Simulation summary

Formula, Symmetry, System, expt., Method, Computed bandgap energy [eV]
hcp Ar, P63/mmc, -, "Ar (solid, Fm-3m): band gap = 14.17 eV (Wannier exciton series limit, exciton absorption spectra)", RS-DDH, 14.1
monoclinic Cu2SiS3, -, under +1.8% shear between [100] and [010], unstrained Cu2SiS3 (Cc): band gap = 2.56 eV (powder), GGA-PBEsol, 1.2
Mg6SeS2Te3, "P31m, no. 157", +0.5% equibiaxial strain in (0001), -, GGA-PBEsol, 1.6
güggenite (Cu2MgO3), -, "ε = +1% along [100], all other strain components zero", unstrained Cu2MgO3 (Pmmn): band gap = 1.0 eV, PBEsol+DMFT, 2.6
BeNa2GeP2, "P3m1, no. 156", -, -, r²SCAN, 1.5
wurtzite CdSe, "P63mc, no. 186", under +4.5% shear between [0001] and [11-20], "unstrained CdSe (hexagonal, P63mc): band gap = 1.74 eV", HSE, 1.5
6H-ZnS, P63mc, "+3% uniaxial strain along [11-20], other dimensions held", "unstrained ZnS (6H, P63mc): band gap = 3.84 eV", MGGAC, 3.1
Hg3MgS2Se2, "R3m, no. 160", -1% equibiaxial strain in (0001), -, HSE, 0.5
TiY3N, "Pm-3m, no. 221", -, -, N12-SX, 0.0
NiAs-type SnIr, "P63/mmc, no. 194", at p = 12 GPa, -, r²SCAN, 0.0
Ag2Te2Se, C2/m, "-4.5% biaxial strain in the (001) plane, other dimensions held", -, HSE, 0.0
Ti3S4SeTe, "P3m1, no. 156", at p = 2 GPa, -, LAK, 0.0
Ta3Co2Cu, P4/mmm, -, -, HSE, 0.0
Cu2BaO2, "I41/amd, no. 141", -, -, HSE, 2.7
Hg6S2SeTe3, P3m1, on the lattice of Cd6S2SeTe3, -, HSE, 0.0
Cu3Ge, "Pm-3m, no. 221", -, -, PBEsol+SOC, 0.0
C6H6In2I2Se4, P-1, at 1 GPa, -, rVV10, 2.0
Ni6PtPd, "P-6m2, no. 187", spin-unpolarized, -, r²SCAN, 0.0
TaSe2, Fmm2, -1% biaxial strain in the (010) plane, "unstrained TaSe2 (phase not stated): band gap = 0 eV (a metal, no gap)", HSE06+D3(BJ), 0.0
TiCo2Si2, "I4/mmm, no. 139", -, -, MS1, 0.0
Ge3Cl8, F-43c, at 4 GPa, -, HSE06+D3(BJ), 5.0
Tl3RbI4, "Cmmm, no. 65", -, -, GGA-PBEsol, 2.1
TlK2PO4, "Imm2, no. 44", -, -, GW (G0W0@r2SCAN), 5.8
Bi3O4Cl, "P4/mmm, no. 123", -, Bi3O4Cl (phase not stated): optical gap = 2.79 eV (powder), r²SCAN, 1.3